Crystal	Space group	Case	Functional	Remark	Result	experiment
trigonal MoNb₂Se₈W	P3m1, #156	neutral Se monovacancy (VSe) (site 7 of 8), simulation box of 36 atoms	DFT-r2SCAN	-	density of electronic states g(E) within roughly 0.4 eV on either side of the Fermi level 0.357 states/eV per atom	-
hexagonal Mg₃Pd₂PtZn₃	P-62m, #189	Sn at the Zn position (SnZn), 1 of 9 replaced	HSE12	-	density of electronic states g(E) within roughly 0.4 eV on either side of the Fermi level 0.276 states/eV per atom	-
orthorhombic As₃SSn₄	Cmmm, #65	neutral As monovacancy (VAs) (site 1 of 2), simulation box of 32 atoms	DFT-HSE06	-	density of electronic states g(E) within roughly 0.4 eV on either side of the Fermi level 0.313 states/eV per atom	-
orthorhombic O₂Pb	Pnma, #62	-	WC	doubtful: the average over energy may be far from the value at the Fermi level itself, and can even change the other way	density of electronic states g(E) within roughly 0.4 eV on either side of the Fermi level 0.564 states/eV per atom	-
orthorhombic Mo₄N₅Ta	Amm2, #38	neutral Mo monovacancy (VMo) (site 4 of 4), simulation box of 50 atoms	DFT-HSE06	-	density of electronic states g(E) within roughly 0.4 eV on either side of the Fermi level 0.352 states/eV per atom	-
ZrFe3Ge2	P63/mmc	-	DFT-r2SCAN	-	density of electronic states g(E) within roughly 0.4 eV on either side of the Fermi level 0.649 states/eV per atom; spin polarization P close to the Fermi level -12.81 %; maximum site-projected spin moment 2.828 Bohr magnetons	-
rhombohedral PdSe	R3m, #160	-	DFT-r2SCAN	-	density of electronic states g(E) within roughly 0.4 eV on either side of the Fermi level 0.466 states/eV per atom	-
monoclinic Ca₂Co₃O₈	C2/m, #12	Ru at the Co position (RuCo) (site 1 of 2), 1 of 6 replaced	DFT-r2SCAN	-	density of electronic states g(E) within roughly 0.4 eV on either side of the Fermi level 0.276 states/eV per atom; spin polarization P close to the Fermi level -88.07 %; total spin moment per cell 7 Bohr magnetons; maximum site-projected spin moment 1.750 Bohr magnetons	-
CaCu5-type Co₅Y	-	-	DFT-PBEsol	-	density of electronic states g(E) within roughly 0.4 eV on either side of the Fermi level 1.457 states/eV per atom; spin polarization P close to the Fermi level -66.75 %; maximum site-projected spin moment 1.458 Bohr magnetons	ordered moment = 1.77 μB (for Co, polarized neutron diffraction)
monoclinic Al₂Cu₃Ni	C2/m, #12	-	EV93	-	density of electronic states g(E) within roughly 0.4 eV on either side of the Fermi level 0.571 states/eV per atom	-
tetragonal IrMnO₄	I4₁md, #109	neutral antisite Ir on the Mn sublattice (IrMn), simulation box of 24 atoms	DFT-PBEsol	-	density of electronic states g(E) within roughly 0.4 eV on either side of the Fermi level 0.451 states/eV per atom; spin polarization P close to the Fermi level -1.60 %; total spin moment per cell 2.067 Bohr magnetons; maximum site-projected spin moment 2.233 Bohr magnetons	-
orthorhombic NiSi	Pmmn, #59	-	DFT-r2SCAN	-	density of electronic states g(E) within roughly 0.4 eV on either side of the Fermi level 0.263 states/eV per atom	-